Computed values

With PBEsol+D3, we obtain for Sn2S3Te in P3m1 an average DOS within approximately ±0.4 eV of the Fermi level of 0.230 states/eV per atom. With PET-OMat-S+D3(BJ) (machine-learned potential), we obtain for SrAgAs (strontium silver arsenide) in P63/mmc, hexagonal a mean atomic volume of 24.2 A^3/atom. As measured, it has a volume of 24.55 Å³/atom (diffraction). Calculations on the (0001) surface of ReFe3 in P63/mmc (4.0 Å film) with GGA-PBEsol yield a work function of 4.90 eV. Calculations on In_Ge (4-fold site) in ordered Sn1.5Ge1.5N4 in R-3m, rhombohedral (site fraction 1/6) with GGA-PBEsol yield a largest local magnetic moment (spin contribution) of 0.090 μ_B. With HSEsol, we obtain for a sheet of In3GaSe4 in Pm (2 layers) (remark: doubtful) an electron affinity (EA) of 4.44 eV. Calculations on a 2D sheet of Bi2Sb2Se3Te3 in Cm, monoclinic (2L) with PBE+D3 (remark: doubtful) yield a VBM depth below vacuum of 5.29 eV. Calculations on the fluorite-type cobalt disilicide(111) surface in Fm-3m, cubic (6.2 Å thick) with rVV10 (remark: doubtful: it includes the strain energy of another functional's geometry) yield a surface energy σ of 1.46 J/m^2. With r²SCAN, we obtain for the (110) surface plane of tantalum carbide (TaC) in F-43m, cubic (5.0 Å thick) (remark: doubtful) an average DOS within approximately ±0.2 eV of the Fermi level of 0.263 states/eV per atom. Calculations on Ti3Nb3Al2C4 in P-3m1 with GGA-PBE yield an average DOS within approximately ±0.4 eV of the Fermi level of 0.320 states/eV per atom. With optB88-vdW, we obtain for Vac_Hf^0 in rock-salt hafnium nitride (Hf-rich case, periodic cell with 54 atoms) (remark: doubtful: it includes the strain energy of another functional's geometry) a formation enthalpy of 1.58 eV. With GGA-PBEsol, we obtain for the Hf2Zr2CN3(11-20) surface in P-3m1, trigonal (4.7 Å thick) an average distance from each atom to its closest neighbor of 2.112 Å, a z_max − z_min of the slab's atomic positions of 3.096 Å and a minimum nearest-neighbour distance of 2.050 Å. Calculations on Bi_Se (next to 3 Nb) in WNbS2Se2 in P3m1, trigonal (x_Bi = 25%) with r²SCAN yield an average DOS within approximately ±0.4 eV of the Fermi level of 0.289 states/eV per atom. With PET-MAD-S 1.6 (machine-learned potential), we obtain for In3P2Sb in P3m1, trigonal a bulk elastic modulus of 56 GPa. With LAK, we obtain for Ba_K in potassium tetrachloropalladate(II) (K2PdCl4) in P4/mmm, tetragonal (biaxial ε_∥ = +0.75% on (001), doping level 1/8) (remark: doubtful) a net spin magnetisation per cell of 1 μ_B. With GGA-PBE, we obtain for Mg_i^0 in ordered Mg0.4Zn0.6O in R3m, rhombohedral (calculated in a cell of 30 atoms) a largest host-atom relaxation distance of 0.821 Å. With HSE, we obtain for ordered Sn0.5Si0.5O2 in C2221, orthorhombic a calculated smallest direct gap of 4.814 eV.